Ba7In2Se6F8 (C2/m): theory against experiment

Volume
- experiment: 23.82 Å³/atom (153 K, diffraction)
- calculated, DFT (r2SCAN): 24.27 Å³/atom